Calculated properties

formula, space group, system, experiment, functional, remark, result
CuAu-ordered GaAlN2, P-4m2, -, -, GGA-PBE, -, lattice constant a 3.168 Å; lattice constant c 4.462 Å; density 4.624 g/cm³; mean distance to the nearest neighbour 1.923 Å; shortest distance from Ga to its first shell of neighbours 1.969 Å; longest distance from Ga to its first shell of neighbours 1.969 Å
trigonal ordered GaSe0.25S0.75, P3m1, -, -, PBE+D3(BJ), -, volume 22.5 Å³ per atom
AlB3N4, Pm, -2% uniaxial strain along [100], -, GFN1-xTB (tight binding), -, volume 8.0 Å³ per atom
trigonal BaSrHgAs2, P3m1, -, -, PBE+D3, doubtful, density of states within about 0.2 eV of the Fermi level 0.109 states/eV per atom
hexagonal La2O3, P-3m1, -3% biaxial strain in the (0001) plane, unstrained La2O3 (Ia-3): volume 18.62 Å³/atom (diffraction), PBE+D3(BJ), -, volume 16.0 Å³ per atom
TiMoCN, P3m1, -, -, DFT-LDA, -, density of states within about 0.2 eV of the Fermi level 0.877 states/eV per atom; mean Fermi velocity 2.576 10⁵ m/s
rock-salt ZnO, -, -2% equibiaxial strain in (110), "unstrained ZnO (P63mc): highest zone-centre phonon 551.7 cm⁻¹ (single crystal, 10 K, inelastic neutron scattering)", GGA-PBE, without LO-TO splitting, top optical phonon 278 cm⁻¹
tetragonal ordered PdSi0.25Ge0.75, I4mm, uniaxial strain ε = -0.8% along [100], -, MACE-MPA-0 (machine-learned potential), -, "energy relative to the unstrained cell 0.432 meV/atom; uniaxial stress, positive in tension -1.120 GPa"